{"formula": "Mg2Cd2S2TeSe", "sg": "P4/mmm", "xc": "HSE", "average volume per atom [Å³/atom]": 22.0}
{"formula": "NbPd5Si", "sg": "Cmmm", "xc": "PET-OMAD-S (machine-learned potential)", "average volume per atom [Å³/atom]": 15.0}
{"formula": "Zr2HfNbSi4Bi4", "sg": "I4mm", "xc": "PET-OMAD-S (machine-learned potential)", "average volume per atom [Å³/atom]": 20.4}
{"formula": "K7LiO4", "sg": "P-43m", "xc": "HSE", "average volume per atom [Å³/atom]": 20.3}
{"formula": "GaRu4Zr3", "sg": "No. 12", "xc": "r²SCAN", "average volume per atom [Å³/atom]": 16.3}
{"formula": "NbZr2HfS8", "sg": "No. 12", "xc": "rev-vdW-DF2", "average volume per atom [Å³/atom]": 21.3}
{"formula": "AgScGe", "sg": "No. 189", "xc": "PET-MAD-S 1.6 (machine-learned potential)", "average volume per atom [Å³/atom]": 18.3}
{"formula": "Sc8As2SeS5", "sg": "No. 71", "xc": "PET-OMAD-S (machine-learned potential)", "average volume per atom [Å³/atom]": 18.1}
{"formula": "Al5CuRu4", "sg": "No. 123", "xc": "r²SCAN", "average volume per atom [Å³/atom]": 13.2}
{"formula": "CoMn8", "sg": "No. 139", "xc": "r²SCAN", "remark": "not the ground state; doubtful", "average volume per atom [Å³/atom]": 10.4}
{"formula": "NbHf2Se3Te3", "sg": "No. 1", "xc": "r2SCAN+D3(BJ)", "average volume per atom [Å³/atom]": 27.0}
{"formula": "SrY2O4", "sg": "Fd-3m", "xc": "r²SCAN", "average volume per atom [Å³/atom]": 16.7, "measured": "SrY2O4 (Pnma): volume = 14.58 Å³/atom (diffraction)"}
{"formula": "MnS6F2", "sg": "No. 12", "xc": "DFT-LDA", "remark": "not the ground state", "average volume per atom [Å³/atom]": 17.1}
{"formula": "Mg3BeC4N8", "sg": "I222", "xc": "r²SCAN", "average volume per atom [Å³/atom]": 12.6}
{"formula": "PdTl2Br4Cl2", "sg": "I4/mmm", "xc": "DFT-LDA", "average volume per atom [Å³/atom]": 25.5}
{"formula": "Sc4Ti4SiGe3", "sg": "I4mm", "xc": "PET-OMAD-S (machine-learned potential)", "average volume per atom [Å³/atom]": 17.9}